monoclinic Sc₈Ge₂N₂Se₃S (No. 12)
functional: BEEF-vdW
density of states within about 0.4 eV of the Fermi level: 0.360 states/eV per atom

orpiment (arsenious sulfide) (No. 14), (010) in-plane biaxial strain of +2%
functional: PET-OMat-S+D3(BJ) (machine-learned potential)
volume: 22.9 Å³ per atom
experimental value: unstrained As2S3 (P21/c): volume 23.14 Å³/atom (diffraction)

tetragonal AgAu₂Sc₃ (No. 123)
functional: r²SCAN+rVV10
density of states within about 0.2 eV of the Fermi level: 0.641 states/eV per atom

Ni2CrAl3O8 (R-3m)
functional: rigid-ion Morse (force field)
remark: without LO-TO splitting
top optical phonon: 929 cm⁻¹